Computed values

At the r²SCAN, of the electrons alone, at long wavelengths level, potassium dithiomolybdate (C2/c, No. 15) shows a birefringence of 0.333 and a real part of the refractive index of 1.871.
Experimentally, IrLu (Pm-3m) has a volume of 18.46 Å³/atom (diffraction). At the r²SCAN+rVV10 level, IrLu (Cmcm, No. 63) (spin-restricted) shows a volume per atom of 19.1 Å³ per atom.
According to r2SCAN, tungsten oxytribromide (P4_2/mnm, No. 136) has a net magnetization of 0.00 μB per atom.
At the HSE06 level, TbAlGeTe (P3m1) (remark: 4f levels left out) shows a computed energy band gap of 0.42 eV.
According to PBEsol, potassium triselenide (Cmc2_1, No. 36) has a computed direct gap Eg^dir of 0.80 eV.
In experiments on RbClO3 (R3m), the formation enthalpy is -93.8 kcal/mol (298 K). According to HSE06, rubidium chlorate (R3m, No. 160) has a ΔHf of -0.69 eV atom⁻¹.
According to r²SCAN, averaged at 300 K, lead indium tantalate (R3, No. 146) has a direction-averaged hole mass of 1.72 m_0.
At the r²SCAN+D4 level, Nb2OCl7 (P-1) shows a D_calc of 2.97 g/cm^3.
At the LDA level, Bi2ClO4Y (P4/mmm, No. 123) shows a computed direct gap Eg^dir of 1.55 eV.
According to rev-vdW-DF2, Ba5F6Sb2Te5 (Pm, No. 6) has a D_calc of 5.54 g/cm^3 and an E_hull (compound itself excluded from the hull) of 25 meV per atom.
At the r2SCAN level, FGaSr (Cmcm, No. 63) shows a volume per atom of 21.8 Å³ per atom.
At the r2SCAN level, CuFeSe2 (I-42d) shows an electron DOS mass of 2.16 m_0, a lightest principal electron mass of 1.71 m_0, a maximum directional electron effective mass of 1.97 m_0, an energy of the next band above the CBM at the same k-point, relative to the CBM of 0.17 eV, a hole density-of-states effective mass of 1.35 m_0 and an effective hole mass mh* along the direction of smallest mass of 0.67 m_0.
According to HSE06, ThZnP2 (P3m1) has a net magnetization of 0.00 μB per atom.
At the a calculation of effective masses (r²SCAN on HSE06's structure, without spin-orbit coupling) level, BiO6Sr2Ta (P2_1/c, No. 14) shows an effective hole mass mh* along the direction of smallest mass of 0.48 m_0, a maximum eigenvalue of the hole effective-mass tensor of 0.73 m_0, a VB1–VB2 splitting at the VBM of 0.00 eV, a minimum energy separation to the next conduction band for states near the CBM of 0.23 eV, a smallest separation ΔE_min to the next band for near-edge hole states of 0.00 eV and an abs(Ec↑ − Ec↓) of 0.00 eV.
At the r²SCAN+rVV10 level, ClHY (R-3m, No. 166) shows a transparency bandwidth above the lowest plasmon energy of 2.17 eV, a width of the hyperbolic energy window of 0.24 eV, a C* value in CIELAB colour space of 4, a color coordinate L* of 63, a color coordinate a* of 2 and a CIE b* of 4.
According to r²SCAN+rVV10, Ag3SbSe4 (Pmn2_1, No. 31) has a net magnetization of 0.00 μB per atom.